formula & space group & expt. & method & V/N [Å3/atom] \\
\hline
PdHf8C4Br8 & P3m1, No. 156 & - & GGA-PBEsol & 19.8 \\
Sr14Sn3As12 & R3 & - & r2SCAN+rVV10 & 29.3 \\
SnV2Br6 & P2221, No. 17 & - & r²SCAN & 30.7 \\
K2Bi(BO3)(CO3) & R-3m, No. 166 & - & r2SCAN+rVV10 & 14.2 \\
β-SiB3 & - & - & r²SCAN & 10.2 \\
Ni3IrAs4Se4 & P1, No. 1 & - & r²SCAN & 17.2 \\
BaSc2O4 & Cmcm, No. 63 & BaSc2O4 (C2/c): volume = 14.05 Å³/atom (diffraction) & PBE0 & 13.4 \\
MnIn4As5 & I-4, No. 82 & - & r²SCAN & 27.4 \\
CsNaLiSb & P21/m & - & r2SCAN+rVV10 & 34.2 \\
Na4Bi2S & I4/mmm, No. 139 & - & r2SCAN+rVV10 & 25.9 \\
Li3Ga3As4O12 & I-43d & - & r²SCAN & 15.3 \\
LaCuAl3 & P4/nmm, No. 129 & - & r²SCAN & 19.7 \\
Cd2Nb2O7 & Fd-3m, No. 227 & volume = 12.67 Å³/atom (diffraction) & r²SCAN & 12.7 \\
Hf3Cu4Sn4 & P-43m, No. 215 & - & r²SCAN & 20.8 \\
Rb4Ag2H3I4F5 & P1 & - & r2SCAN+rVV10 & 24.4 \\
AgTi3Se6 & P-31m, No. 162 & - & HSEsol & 21.5 \\